crystal  space group  case  functional  result  experimental value
TiZrSe4  P2/m, #10  point defect Rh_Zr, site fraction 1/4  vdW-DF3-opt1  substitution energy 3.07 eV  -
Mo4W2Ta  I4mm, #107  (110)-oriented surface, 4.5-Å-thick slab  HSE06 hybrid DFT  calculated band gap 0.00 eV  -
martensitic SnCo2Nb  -  neutral point defect V_Nb (14-fold site), 32-site supercell  DFT-LDA  density of states within about 0.4 eV of the Fermi level 0.916 states/eV per atom; spin polarisation near the Fermi level -8.09 %; net spin moment of the cell 7.086 μB; largest spin moment on one atom 0.759 μB  -
KMnVF6  P312  -  r2SCAN meta-GGA  net moment 0.78 μB/atom  -
Ir2ZrSi  Cmcm, #63  (001)-oriented surface, 6.9-Å-thick slab  v2-sregTM  work function 4.63 eV  -
Ir5Cr  Cmmm, #65  -  HSE12  calculated band gap 0.00 eV  -
ZnPt2Sc  I4/mmm, #139  neutral point defect Zn_Sc, 32-atom supercell, elemental reference states  r2SCAN meta-GGA  defect formation energy 1.84 eV  -
NbTaTi2C4  R-3m, #166  neutral point defect V_Ta, 32-site supercell  PBEsol+DMFT  largest lasting moment of a d shell in the paramagnet 0.042 μB; largest instantaneous moment of a d shell 1.642 μB  -
Ag2CuAu2Ni4  C2/m, #12  -  MACE-MPA-0 (machine-learned potential)  transverse speed of sound in a polycrystal 1.889 km/s; elastic Debye temperature 261.0 K  -
USb2  P4/nmm, #129  -  MS0  density of states within about 0.4 eV of the Fermi level 2.062 states/eV per atom; largest spin moment on one atom 1.947 μB  ordered moment = 1.88 μB (for U)
MnCa2I6  -  point defect Ag_Mn in a sheet, site fraction 1/4  r2SCAN meta-GGA  calculated widest gap near the Fermi level 2.978 eV  -
Ni3S2  R32  -  DFT (PBEsol)  calculated band gap 0.00 eV  band gap = 0 eV (a metal, no gap)